When MgB2O4 (space group Pbcn) is calculated with r2SCAN, the shear modulus μ is 25 GPa and the Young's modulus is 67 GPa.
We ran r²SCAN+rVV10 on CdIn4P4S (space group #160) and found that its magnetization M is 0.00 μB per atom.
When Nb5S4 (space group #87) is calculated with r2SCAN, the shear modulus μ is 65 GPa and the Young's modulus is 168 GPa.
When RbTlTiO3 (space group Pnma) is calculated with r²SCAN+rVV10, the magnetization M is 0.00 μB per atom.
We ran the Boltzmann equation for a metal (r²SCAN, scaled by Ziman's formula, with PBEsol's spin-orbit correction) on HfZr2C2 (space group #12) (spin-orbit: if heavy) and found that its phonon-limited electrical resistivity at 77 K from the Ziman formula is 2.00 μΩ-cm.
When cubic Laves phase MgCu2 is calculated with G0W0@r²SCAN, the hot-electron lifetime at 2 eV (G0W0) is 9.8 fs, the λ_IMFP of electrons at an energy of 2 eV (G0W0) is 9.0 nm, the λ_IMFP of electrons at an energy of 5 eV (G0W0) is 2.46 nm, the τ_h at 2 eV (G₀W₀) is 9.9 fs and the hole IMFP at 2 eV (G0W0) is 1.7 nm.
When SrZn2P2 (space group #164) (temperature: 300, grain: 20) is calculated with Boltzmann equation in PET-MAD, on a structure that the potential relaxed and DFT didn't, the directionally averaged lattice contribution to the thermal conductivity at room temperature (MLFF + BTE) is 9.03 W/(m K), the lattice thermal conductivity along the most conductive direction at room temperature from the Boltzmann transport equation with a machine-learned potential is 9.78 W/(m K), the MLIP-BTE phonon thermal conductivity at room temperature, minimised over all directions is 7.51 W/(m K), the MLIP-based Boltzmann-transport lattice thermal conductivity anisotropy (highest/lowest direction) at room temperature is 1.30, the direction-averaged LTC in the isotopically pure limit at room temperature (MLP-based phonon BTE) is 9.59 W/(m K) and the mean relative phonon linewidth at room temperature (BTE, machine-learning potential) is 1.90 %.
We ran a calculation of effective masses (r²SCAN on HSE06's structure, without spin-orbit coupling) on tetragonal strontium bismuth tantalate and found that its DOS effective mass of electrons m_de is 0.71 m_0, its density of states effective mass of holes m_dh is 5.55 m_0, its direction-averaged hole mass is 4.01 m_0, its closest approach in energy of the next band to the lowest conduction band in the vicinity of the CBM is 0.06 eV, its lightest principal electron mass is 0.38 m_0 and its heaviest principal electron mass is 3.93 m_0.
When Sc3GeN2 (space group #194) is calculated with r2SCAN, the ρ(300 K) for 8 nm × 8 nm wire (r2SCAN, SOC-corrected where applicable) is 40.7 μΩ-cm, the electron transport relaxation time τ_tr at room temperature (Drude model, r2SCAN, incl. any SOC correction) is 11.1 fs, the Ziman resistivity ρ_e-ph at T = 77 K (r²SCAN plus SOC correction, if any) is 6.84 μΩ-cm, the Drude plasma frequency calculated with r2SCAN is 3.64 eV, the relative increase in electron-phonon resistivity with temperature at room temperature in r²SCAN (spin-orbit correction included, if any) is 0.356 % per K and the maximum-to-minimum directional resistivity ratio from r2SCAN with any spin-orbit coupling correction is 9.51.
When SrPd2As2 (space group I4/mmm) is calculated with r2SCAN, the compression modulus is 90 GPa.
When Ag2HgGeSe4 (space group #121) is calculated with HSE06, the calculated direct gap E_g^dir is 0.49 eV and the calculated band gap in the presence of spin-orbit coupling is 0.40 eV.
We ran PBEsol on CaZn3Te4 (space group #121) (carriers: holes, per-atom: 0.1) and found that its critical temperature for superconductivity with p-type doping of 0.1 holes per atom is 3.3 K, its superconducting transition temperature from anisotropic theory with 0.1 holes per atom is 3.3 K, its electron-phonon coupling constant λ at a doping of 0.1 holes per atom is 1.21 and its Allen–Dynes logarithmic average frequency (0.1 holes/atom) is 3.2 meV.
We ran HSE06 on BaTeO3 (space group P21/m) and found that its formation energy is -1.95 eV per atom.
When BaLaPd2As2 (space group P-3m1) is calculated with isotropic Eliashberg theory in r²SCAN, the superconducting T_c within the isotropic approximation to Eliashberg theory is 0.0 K.
We ran Boltzmann equation in the hybrid HSE06 on Sr2Sn3O8 (space group #12) (temperature: 300) and found that its direction-averaged lattice thermal conductivity κ_lat at room temperature from the HSE06 phonon BTE is 9.14 W/(m K), its smallest principal value of the lattice thermal conductivity tensor at room temperature (HSE06) is 6.57 W/(m K), its highest-to-lowest directional ratio of lattice thermal conductivity κ_l at room temperature obtained by solving the BTE with HSE06 is 1.70, its mean ratio of phonon linewidth to phonon frequency at room temperature from the Boltzmann equation with HSE06 force constants is 1.49 % and its relative weight of the Wigner coherence term in κ_lat at room temperature (BTE with the HSE06 hybrid functional) is 2.63 %.
When chalcopyrite CaGeN2 is calculated with AMSET without the carriers' screening of phonons (r²SCAN's bands fitted to HSE06's, with spin-orbit coupling), the Fröhlich scattering fraction for electrons in the impurity-free crystal at room temperature is 63 %, the AMSET peak σS² along the most favourable axis divided by σS² along the least favourable axis at equal n-type doping and 300 K is 1.1, the (S²σ)_max along the best-performing axis (n-type, T = 300 K, AMSET) is 1.8 μW/(cm K²), the electron conductivity σ_n at room temperature (10¹⁹ electrons/cm³, AMSET) is 103 S/cm and the AMSET-calculated mobility at room temperature for an electron concentration of 10¹⁹ cm⁻³ is 64 cm² V⁻¹ s⁻¹.
When CaCdPb (space group #189) is calculated with r2SCAN, the width of the hyperbolic energy window is 0.00 eV, the chroma C* is 2, the perceptual lightness L* is 82, the red–green coordinate a* is 0.00, the CIE b* is 2 and the smallest principal value of ħω_p is 1.99 eV.
When LaRhGa4 (space group #51) (spin-orbit: if heavy) is calculated with r2SCAN, the ω_log (r2SCAN, with any SOC correction) is 10.2 meV, the clean-limit London penetration depth (r2SCAN, with any spin-orbit correction) is 93 nm, the r2SCAN superconducting coherence length in the clean limit, including any spin-orbit correction is 1206 nm and the electron–phonon coupling constant times mean square phonon energy (r2SCAN, including any spin–orbit correction) is 82 meV².
We ran r²SCAN+U on hexavanadium tridecaoxide (V6O13) (space group #8) and found that its mean atomic volume is 11.5 Å3/atom. Measurements on V6O13 (Pc) find a volume of 11.52 Å³/atom (95 K, diffraction).
We ran r2SCAN on a (111)-oriented WNi6Al surface (space group #123) (no spin) and found that its surface formation energy is 2.57 J m⁻².
When indium tellurate (In2TeO6) (space group #150) is calculated with HSE06, of the electrons alone, at long wavelengths, the optical birefringence is 0.050 and the index of refraction is 1.943.
We ran r2SCAN on a (211)-oriented ordered TiGe0.25Si1.75 surface (space group #24) and found that its surface formation energy is 1.86 J m⁻².
We ran Boltzmann equation in r²SCAN on Ag2CuSbS4 (space group #82) (temperature: 300) and found that its r2SCAN BTE lattice thermal conductivity at room temperature, averaged over x, y and z is 0.59 W/(m K), its minimum over directions of the r2SCAN lattice thermal conductivity (LTC) at room temperature is 0.56 W/(m K), its ratio of the largest to the smallest principal lattice thermal conductivity at room temperature calculated with r2SCAN is 1.07, its mean phonon Γ/ω (r2SCAN, 300 K) is 5.6 % and its coherence fraction κ_C/(κ_P + κ_C) at room temperature from r2SCAN BTE calculations is 21.00 %.
We ran the Boltzmann equation for a metal (on r²SCAN's electron-phonon coupling, with PBEsol's spin-orbit correction) on Hf3SiC (space group #63) and found that its electronic mean free path ℓ at room temperature from r²SCAN, with any spin–orbit coupling correction included is 5.2 nm, its ρ_ph(300 K) is 29.83 μΩ-cm, its ρ(300 K) for 8 nm × 8 nm wire (r2SCAN, SOC-corrected where applicable) is 24.6 μΩ-cm, its electron transport relaxation time τ_tr at room temperature (Drude model, r2SCAN, incl. any SOC correction) is 10.2 fs, its maximum-to-minimum directional resistivity ratio from r2SCAN with any spin-orbit coupling correction is 2.68 and its ρ_ph(300 K) along the best-conducting direction (r2SCAN, SOC-corrected where applicable) is 17.44 μΩ-cm.
When Zr3Ru (space group #63) is calculated with r2SCAN, the volumetric mass density is 7.41 g/cm^3, the decomposition energy (negative if stable) is 78 meV per atom, the cohesive energy is 6.12 eV per atom and the Fermi-level density of states is 1.15 per eV per atom.
We ran HSE06 on SrLa2Te4 (space group #122) and found that its calculated direct gap E_g^dir is 1.92 eV.
We ran r2SCAN on FeB-type manganese monoboride (space group #62) and found that its width of the hyperbolic energy window is 0.00 eV, its chroma C* is 6, its perceptual lightness L* is 80, its red–green coordinate a* is -1, its CIE b* is 6 and its smallest principal value of ħω_p is 2.77 eV.
We ran r2SCAN on Mn3Co20B6 (space group Fm-3m) and found that its mean atomic volume is 9.8 Å3/atom.
When RuAsP (space group #10) (bands: hse06, direction: fastest, kelvin: 300, field: 100, length: 50, screening: 0.0055) is calculated with ensemble Monte Carlo (on r²SCAN's valleys corrected by HSE06, with an input set by hand) (remark: with an input chosen by hand), the peak electron drift velocity is 0.83 10⁷ cm/s, the applied field needed to bring electrons to 90% of their highest drift velocity is 28 kV/cm, the percentage fall in electron velocity from its maximum on doubling the field is 8 %, the v_drift (electrons, F = 100 kV/cm) is 0.77 10⁷ cm/s, the mean electron energy ⟨E⟩ (F = 100 kV/cm) is 0.250 eV and the transient electron drift velocity averaged over the initial 50 nm at 100 kV/cm is 1.09 10⁷ cm/s.
We ran r2SCAN on GaAlO3 (space group #148) (temperature: 300, grain: 20) and found that its largest principal value of the r2SCAN BTE lattice thermal conductivity tensor at room temperature is 17.47 W/(m K), its average lattice thermal conductivity κ_L at room temperature without isotope scattering (Boltzmann transport equation, r2SCAN) is 16.04 W/(m K), its four-phonon (4ph) share of scattering among the phonons responsible for heat transport at room temperature from the Peierls–Boltzmann equation in r2SCAN is 3.6 %, its cutoff MFP giving half of the total lattice thermal conductivity at room temperature by the BTE with the r2SCAN meta-GGA is 65.3 nm, its r2SCAN-BTE κ_l ∥ a at room temperature is 15.14 W/(m K) and its lattice thermal conductivity along the b axis at room temperature (BTE, r2SCAN) is 15.14 W/(m K).
When Cu2CdGeTeS3 (space group #8) (temperature: 600, bands: hse06, doping: 19) is calculated with Boltzmann transport with scattering in proportion to the density of states (r²SCAN's bands fitted to HSE06's, with spin-orbit coupling), the Seebeck coefficient at 600 K and an electron concentration of 10¹⁹ cm⁻³ (scattering rate proportional to the DOS) is -113 μV K⁻¹ and the S (p = 10¹⁹ cm⁻³, T = 600 K, 1/τ ∝ DOS) is 323 μV K⁻¹.
We ran Boltzmann equation in r²SCAN on PbFCl-type barium fluorobromide and found that its coherence fraction κ_C/(κ_P + κ_C) at room temperature from r2SCAN BTE calculations is 5.05 %, its ratio of maximum to minimum directional lattice thermal conductivity at room temperature from the Boltzmann transport equation with the r2SCAN functional is 1.54, its minimum principal component of κ_ph(300 K) from the BTE at the r²SCAN level is 1.73 W/(m K), its average phonon broadening relative to mode frequency at room temperature from the BTE with the r2SCAN functional is 2.51 % and its r2SCAN direction-averaged lattice thermal conductivity κ_L at room temperature is 2.34 W/(m K).